crystal & space group & system & functional & remark & result & observed \\
\hline
TaRh2Al & I4/mmm & - & MACE-MPA-0 (machine-learned potential) & - & lowest zone-center optical phonon frequency (negative if imaginary) 109.3 1/cm & - \\
SnGe6Si & P3m1, #156 & under 1.5 GPa & DFT (r2SCAN) & - & lattice parameter a 4.036 Å; length of lattice vector c 13.26 Å; crystallographic density D_x 5.170 g/cm3; mean NN distance 2.455 Å; shortest Sn–X distance (X in the first shell) 2.547 Å; distance from Sn to its farthest first-shell neighbor 2.592 Å & - \\
FeGa & Pm-3m & - & r2SCAN+rVV10 & - & volume 13 Å³/atom & FeGa (R-3m): volume = 13.33 Å³/atom (diffraction) \\
cadmoselite (CdSe) & - & under biaxial strain of +0.5% in the (10-10) plane & bond-order (force field) & - & E(ε) − E(0) 0.370 meV atom⁻¹; direction-averaged in-plane stress σ_ip (positive for tension) 0.412 GPa & - \\
RhCu2Al3 & P-3m1, #164 & - & PET-MAD-S 1.6 (machine-learned potential) & - & C44 54.55 GPa; Poisson's ratio (Hill) 0.296; speed of sound (longitudinal, polycrystalline) 5.841 km/s; S-wave velocity of the polycrystalline material 3.143 km/s; θ_D from the mean sound velocity 444.7 K & - \\
InGaPAs & Pmm2 & -3.6% uniaxial strain along [001], other dimensions held & TASK & - & calculated direct gap E_g,dir 1.574 eV & - \\
TaAlB & Cmcm & - & DFT (PBEsol) & - & intrinsic resistivity at 300 K 17 μΩ-cm & - \\
SbN9 & R-3, #148 & under 4 GPa & r2SCAN+rVV10 & - & calculated band gap 2.6 eV & - \\
Ta2O5 & C2/m, #12 & - & PET-OMAD-S (machine-learned potential) & doubtful: a label or description may not fit the structure that was computed & volume 18 Å³/atom & Ta2O5 (Pmmm): volume = 12.73 Å³/atom (diffraction) \\
KMgZnBO3Br2 & R3, #146 & - & DFT (r2SCAN) & - & average electronic part of the relative permittivity 2.420; directionally averaged long-wavelength refractive index 1.556; n_e − n_o 0.017 & - \\
ZrNb2N3 & P4/nmm, #129 & - & mBEEF & - & formation enthalpy -1.3 eV atom⁻¹ & - \\
Y3Sc2InN6 & P3m1, #156 & - & revPBE0 & - & calculated band gap 2.1 eV & - \\
HfZrTiS6 & P312, #149 & - & r2SCAN+rVV10 & doubtful: it includes the strain energy of another functional's geometry & formation enthalpy -1.8 eV atom⁻¹ & - \\
NiMoO3 & R-3 & +2% biaxial strain in the (0001) plane, other dimensions held & DFT (r2SCAN) & - & mean NN distance 1.989 Å; shortest Ni–X distance (X in the first shell) 1.983 Å; distance from Ni to its farthest first-shell neighbor 2.159 Å & - \\
AlIn3P4 & P-43m, #215 & -3% strain along [111], no Poisson relaxation & DFT (r2SCAN) & - & mean NN distance 2.421 Å; shortest In–X distance (X in the first shell) 2.511 Å; distance from In to its farthest first-shell neighbor 2.530 Å & - \\
Zn2PBr & I-42d, #122 & under uniaxial strain of -1% in the [001] direction & DFT (r2SCAN) & - & E(ε) − E(0) 0.324 meV atom⁻¹; uniaxial stress (tension positive) -0.440 GPa & - \\
CsHHfF6 & P1 & - & DFT (PBEsol) & doubtful & volume 19 Å³/atom & - \\
BaHfAs2 & R-3m & - & DFT (r2SCAN) & - & lowest zone-center optical phonon frequency (negative if imaginary) 79.32 1/cm & - \\
CsKRbLaI6 & R3, #146 & - & DFT-LDA & - & volume 48 Å³/atom & - \\
MnAlTe & F-43m & on the lattice of MnRhTe & DFT (r2SCAN) & - & total magnetic moment per atom 1.1 Bohr magnetons per atom & - \\
Nb3TiC2Ge2 & P3m1, #156 & - & DFT (PBEsol) & - & bulk modulus K 195 GPa & - \\
Ba2SrS3 & P-3m1, #164 & - & GW (G0W0@PBE) & - & calculated direct gap E_g,dir 3.889 eV & - \\
MgSn2BiAs & Cmc21, #36 & - & MACE-MPA-0 (machine-learned potential) & - & volume 28 Å³/atom & - \\
BaSrScNbO6 & Cm, #8 & under biaxial strain of -0.5% in the (001) plane & DFT (PBEsol) & - & lowest zone-center optical phonon frequency (negative if imaginary) 15.67 1/cm; average electronic part of the relative permittivity 5.117; directionally averaged long-wavelength refractive index 2.262 & - \\